Crystal & Symmetry & Case & lab value & Theory & Remark & Result \\
\hline
Al$_3$GaAs$_4$ & P-43m & - & - & r²SCAN & - & highest zone-centre vibration of the computed cell 381.7 cm⁻¹; energy of mixing from GaAs and AlAs in the F-43m structure 3.005 meV/atom \\
BaSrF$_2$I$_2$ & Imma & - & - & PBEsol & doubtful & hole mass (harmonic mean over directions) 0.995 m_e \\
AlN & - & (110)-cut slab, thickness of about 11 Å, with substitution of the outermost Al by Ga & - & rSCAN & - & electron affinity 3.42 eV \\
InGa$_2$Al$_2$SbAs$_4$ & Cm & - & - & LDA & - & hole mass (harmonic mean over directions) 0.106 m_e; energy of mixing from InGa2Al2Sb5 and InGa2Al2As5 in the Cm structure 14.05 meV/atom \\
chalcopyrite CdGeP$_2$ & - & - & volume = 22.15 Å³/atom (diffraction) & PET-OMat-S (machine-learned potential) & - & volume 23.1 Å³ per atom \\
HfTiSe$_4$ & P-3m1 & neutral Ti-on-Hf antisite, periodic cell with 24 atoms & - & PBE+D3(BJ) & - & density of states within about 0.4 eV of the Fermi level 0.261 states/eV per atom \\
PbSiCS & R3m & - & - & revPBE+D3(BJ)+SOC & doubtful & hole mass (harmonic mean over directions) 1.007 m_e \\
MnSiSb$_2$ & P3m1 & - & - & PET-OMat-S (machine-learned potential) & without LO-TO splitting & highest zone-center phonon 334 cm⁻¹ \\
(010) Ba$_2$SrSi$_6$ surface & C2/m & film 4.0 angstroms in thickness & - & LDA & - & work function 3.34 eV \\
(10-10) SiSn surface & P6$_3$mc & H-terminated 7.3 Å slab & - & r²SCAN & - & ionization energy 4.72 eV \\
Mg2ZnO3 & C2/m & (010) surface, 4.5 Å film & - & PBE & - & surface energy 1.87 J/m² \\
LaCuAl3 & I4mm & - & - & WC & - & density of states within about 0.2 eV of the Fermi level 0.283 states/eV per atom \\
AgBiO$_3$ & R-3 & - & - & r²SCAN+D4 & - & density of states within about 0.4 eV of the Fermi level 0.656 states/eV per atom \\
Sn$_2$S$_3$Te & P3m1 & S-site As (site 2 of 3), 1 out of 12 & - & rev-vdW-DF2 & - & density of states within about 0.4 eV of the Fermi level 0.339 states/eV per atom \\
hexagonal diamond Si & P63/mmc & Ga substituting for Si, 6.25% Ga & - & PBEsol & - & lattice constant a 3.827 Å; lattice constant c 6.402 Å \\
(100) ThOS surface & P4/nmm & film 7.9 angstroms in thickness & - & PBEsol & - & ionization energy 4.99 eV \\
In2GaAlO6 & R3 & Hg substituting for Ga, 1 in 4 & - & PBEsol+D3(BJ) & doubtful: it includes the strain energy of another functional's geometry & substitution energy 6.03 eV \\
CoSi$_2$ & - & (110)-cut slab, roughly 11 angstroms thick & - & RPBE & - & work function 4.78 eV \\
Bi$_2$O$_2$Se & I4/mmm & neutral vacancy on the Bi sublattice, 25 atoms per supercell, pure elements as reference & - & PBE & - & formation energy 3.97 eV \\
Ba2SbVO6 & P4/mmm & - & - & PBE & - & lattice constant a 4.082 Å; lattice constant c 8.286 Å \\
W$_2$S$_3$Se & Pm & atomically thin sheet, 1 monolayer & - & rev-vdW-DF2 & - & ionization energy 5.72 eV \\
Ti$_4$Co$_7$Ge$_6$ & Im-3m & Co-site Cu (6-fold site), 1 out of 14 & - & PBEsol & doubtful & density of states within about 0.4 eV of the Fermi level 0.728 states/eV per atom \\
NbWMo$_2$ & Cmm2 & neutral vacancy on the W sublattice, 36 atoms per supercell, pure elements as reference & - & PBE & - & formation energy 3.79 eV \\
MoSi2-type Hf$_2$Cu & I4/mmm & neutral Hf-on-Cu antisite, -1% biaxial strain in the (001) plane, 27-atom supercell & - & PBEsol & - & mean outward shift of the defect site's first shell of neighbours 0.029 Å; largest shift of a host atom 0.060 Å \\